First-principles data

PBE+D3(BJ) run on vanadium(IV) sulfide (VS2) (space group No. 164), +3.6% biaxial strain in the (0001) plane finished: lattice constant a = 3.251 Å, lattice constant c = 5.485 Å, density = 3.805 g/cm³, mean distance to the nearest neighbour = 2.358 Å, shortest distance from V to its first shell of neighbours = 2.358 Å, longest distance from V to its first shell of neighbours = 2.358 Å; vs measured: unstrained VS2 (P-3m1): a = 3.231, c = 5.709 Å (powder, 5 K, synchrotron X-ray diffraction)
DFT-LDA run on Ag3Cu3Sn2 (space group Pmm2), +0.75% biaxial strain in the (100) plane finished: volume = 15.7 Å³/atom